Calculated properties

Calculations on the (1 1 0) B2 CoFe surface (12.1 Å film) with LDA yield a net magnetization of 2.21 μB/atom.

Calculations on a freestanding sheet of germanium monosulfide with PBE yield a valence band maximum below the vacuum level of 5.02 eV.

As measured, MgGeO3 (C2/c) has a volume of 10.88 Å³/atom (293 K, diffraction). With rigid-ion Morse (force field), we obtain for orthorhombic perovskite magnesium metagermanate a volume of 9.4 Å^3/atom.

With PBEsol, we obtain for Ge1 Mg1 O2 (space group Pm) a formation energy per atom of -1.80 eV per atom.

With PBEsol, we obtain for the (11-20) trigonal strontium digermanide surface (4.1 Å film) an E_surf of 0.72 J/m².

With PBE, we obtain for Zr2PbSi (space group Pmn21) a wavenumber of the lowest-lying optical phonon at the Brillouin zone centre (negative if imaginary) of 56.13 1/cm.

Calculations on Ga_Sn in S8 Sn3 Zr1 (space group R-3m) (16.7% Ga) with PBEsol yield a lattice parameter a of 7.182 Å, a c-axis lattice parameter of 18.03 Å, an average of the 6 shortest interatomic distances from the doping site of 2.487 Å and a relative change in volume per atom of -2.358 %.

With rev-vdW-DF2, we obtain for Co1 Fe1 Te2 (space group P-4m2) a single-crystal elastic constant C13 of 18.32 GPa, a single-crystal elastic constant C33 of 44.65 GPa, a single-crystal elastic constant C44 of 17.19 GPa and a Hill-averaged Poisson ratio of 0.227.

Experimentally, CdTe (wurtzite, P63mc) has a band gap of 1.53 eV (nanostructure, micro-photoluminescence). Calculations on the (10-10) wurtzite cadmium telluride surface (space group P6_3mc) (4.0 Å film) with HSE06@PBE yield a calculated direct band gap of 2.470 eV.

With revPBE, we obtain for a freestanding sheet of germanium arsenide a calculated E_g of 1.45 eV.

With PBE, we obtain for Ir1 Si2 Ti1 (space group P2_1/m) (remark: doubtful: it includes the strain energy of another functional's geometry) a formation energy per atom of -0.59 eV per atom.

Calculations on Br1 Co2 P1 (space group P-6m2) with PBEsol yield a Fermi-surface average of v_F of 1.952 10⁵ m/s.

Calculations on Va_As^0 (next to 1 As, 2 Os and 1 Ru) in As4 Os1 Ru1 (space group P2/m) (24-atom cell) with B3LYP (remark: doubtful) yield a cell spin magnetic moment of 0.000 Bohr magnetons and a maximum local spin moment of 0.000 Bohr magnetons.

With LDA, we obtain for P substituting for C in Si3C (space group P3m1) (25% P) a near-Fermi-level density of states (DOS, window half-width ≈ 0.4 eV) of 0.186 states/eV per atom.

Calculations on a freestanding sheet of S6 Sn2 Zr1 (space group C2/m) (2 layers) with rev-vdW-DF2 yield an electron affinity χ of 5.99 eV.

With HSE06@PBE, we obtain for the (11-20) Cd1 Se2 Zn1 surface (space group P3m1) (6.2 Å film) a valence band maximum below the vacuum level of 6.46 eV.

With PBEsol, we obtain for Bi2 Ca12 O3 P1 Sb3 (space group Fmm2) a calculated E_g of 0.85 eV.

Calculations on In2SeS (space group Pm) with PET-MAD-S 1.6+D3(BJ) (machine-learned potential) yield a formation energy per atom of -0.71 eV per atom.

With WC, we obtain for the (1 1 1) NaTl-type LiCd surface (space group Fd-3m) (7.8 Å film) a near-Fermi-level density of states (DOS, window half-width ≈ 0.2 eV) of 0.373 states/eV per atom.

Calculations on the (11-20) Cd1 S2 Zn1 surface (space group P3m1) (7.9 Å film) with PBEsol yield a calculated direct band gap of 2.150 eV.

With PBEsol, we obtain for the (0 1 0) Bi1 Mg2 surface (space group Amm2) (3.5 Å film) a calculated E_g of 0.00 eV.

With WC, we obtain for a neutral Ca vacancy in CaF2 (space group Fm-3m) (24-atom cell, F-rich) a formation energy E_f of 1.74 eV.

With LDA, we obtain for Al2 Bi1 O7 Rb2 Sb1 (space group P3m1) a CBM effective mass of 0.75 m₀.

With mBJ, we obtain for Bi1 Na1 S1 Se1 (space group I4_1md) (remark: doubtful: the k-points may have missed a band edge, or a crossing of bands) a CBM effective mass of 0.15 m₀.

Calculations on copper aluminum ditelluride (space group I-42d) with PET-OMat-S (machine-learned potential) yield a volume of 28.0 Å^3/atom.

As measured, Mn (I-43m) has a work function of 3.91 eV (thermionic). With PBE, we obtain for the (3 1 1) manganese surface (space group Fm-3m) (13.6 Å film) (remark: doubtful) a work function of 4.50 eV.

With LDA, we obtain for the (010) surface of Cd2ZnS2Se (space group Cm) (8.0 Å film) a valence band maximum below the vacuum level of 6.01 eV.

Calculations on Zr substituting for Sc in ScCd3 (space group P63/mmc) (1 in 6) with PBE yield a near-Fermi-level density of states (DOS, window half-width ≈ 0.4 eV) of 0.595 states/eV per atom.

With AM05, we obtain for a neutral Ta vacancy (next to 3 Ge and 7 Si) in Ta2W2Ge3Si5 (space group Pm) (24-atom cell, from the pure elements) (remark: doubtful: it includes the strain energy of another functional's geometry) a formation energy E_f of 3.71 eV.

Calculations on the (11-20) surface of PdNi (space group P-6m2) (9.3 Å film) with MACE-MPA-0 (machine-learned potential) yield an E_surf of 1.62 J/m².

Calculations on Va_As^0 (site 1 of 4) in As2 In3 Sb1 (space group P3m1) (36-atom cell) with PBEsol yield a mean outward displacement of first-shell atoms from the defect site of -0.364 Å and a largest displacement magnitude among host-lattice atoms of 0.551 Å.

Calculations on palladium monosilicide (space group P2_13) with PBE yield a near-Fermi-level density of states (DOS, window half-width ≈ 0.2 eV) of 0.321 states/eV per atom.